Calculated properties

r2SCAN+rVV10 run on Ba3NiO4 (R-3c), uniaxially strained by +2.4% along [11-20] finished: largest local magnetic moment (spin contribution) = 1.377 μB
MS0 run on Li7Zn (Fm-3m) finished: cell volume per atom = 17.4 Å³/atom
MGGAC run on ZrTiGeS6 (P3m1) finished: average electron effective mass = 0.59 m₀
PBEsol run on BaAg2Si2 (I4/mmm), -2% (110) biaxial strain finished: electronic density of states near the Fermi level (within about 0.2 eV) = 0.371 states/eV per atom, strain-induced change in total energy = 7.197 meV/atom, average in-plane stress (tensile positive) = -2.845 GPa
PBEsol run on ZrRuAu2 (P4/mmm) (remark: without LO-TO splitting) finished: ω_max(Γ) = 192 cm^-1
HSE06 run on LiRuF6 (P312), +1% biaxial strain in the (11-20) plane finished: computed electronic band gap = 3.55 eV
r2SCAN run on Co2Al2PbSi (Imma), on the lattice of Co2Al2SiGe finished: mean distance to the closest neighbouring atom = 2.376 Å, mean Pb-site bond distance (CN = 9) = 2.654 Å
r2SCAN run on LaCN2Br (P2_1/m), constrained to the LaCN2Cl lattice finished: frequency of the lowest Γ-point optical mode (negative values denote imaginary frequencies) = 81.47 cm^-1, one-third of the trace of the high-frequency dielectric tensor = 4.858, long-wavelength index of refraction (isotropic average) = 2.204
r2SCAN run on CsTiO6I (P312) finished: formation energy from the elements = -1.68 eV/atom
rSCAN run on Rh2CuAl3 (P-3m1) finished: cell volume per atom = 13.2 Å³/atom
HSEsol run on Nb2Mo3 (R-3m) finished: cell volume per atom = 16.0 Å³/atom
r2SCAN run on ScIrGa2 (Cmcm) (remark: without LO-TO splitting) finished: ω_max(Γ) = 232 cm^-1
PBEsol0 run on zinc-blende ZnO, uniaxially strained by +2.4% along [001] finished: cell volume per atom = 11.6 Å³/atom [measured: unstrained ZnO (P63mc): volume 11.90 Å³/atom (298 K, diffraction)]
HSE06 run on Zn3GaO4 (I-42m) finished: electronic density of states near the Fermi level (within about 0.2 eV) = 0.086 states/eV per atom
vdW-DF3-opt1 run on Au4AgIn (C2/m), uniaxially strained by -1.6% along [001] finished: electronic density of states near the Fermi level (within about 0.2 eV) = 0.300 states/eV per atom
LDA run on HgZnSe2 (Pna21) finished: formation energy from the elements = -0.43 eV/atom
LDA run on GeSn3O8 (C2/m) finished: computed electronic band gap = 1.15 eV
PET-OMat-S (machine-learned potential) run on CaAuNiGe2 (I-4m2) (remark: without LO-TO splitting) finished: ω_max(Γ) = 226 cm^-1
r2SCAN run on TaAgAl (Imma) finished: ρ_calc = 10.75 g/cm3, mean distance to the closest neighbouring atom = 2.700 Å, unit-cell parameter a = 5.193 Å, lattice parameter b = 5.227 Å, unit-cell edge length c = 7.187 Å, mean Ag-site bond distance (CN = 6) = 2.581 Å
r2SCAN+rVV10 run on Sc6AlN7 (Immm), -0.8% (001) biaxial strain finished: strain-induced change in total energy = 2.274 meV/atom, average in-plane stress (tensile positive) = -4.224 GPa
HSE06 run on CaMgAg (I4mm) finished: elastic constant C33 = 47.49 GPa, elastic constant C44 = 24.92 GPa, VRH Poisson's ratio = 0.262, longitudinal wave speed c_L in a polycrystal = 4.092 km/s, polycrystalline shear wave velocity = 2.325 km/s, elastic Debye temperature θ_D = 263.2 K
PET-OMat-S (machine-learned potential) run on ZnTe (P6_3/mmc) finished: cell volume per atom = 24.2 Å³/atom [measured: ZnTe (F-43m): volume 28.22 Å³/atom (diffraction)]
LDA run on Ba6InGaO10 (I-42m), (001) biaxial strain, ε_∥ = +3%, ε_⊥ = 0 finished: electronic density of states near the Fermi level (within about 0.4 eV) = 1.145 states/eV per atom
DSH run on AlBN2 (Cm), +1.5% (001) biaxial strain finished: computed electronic band gap = 4.92 eV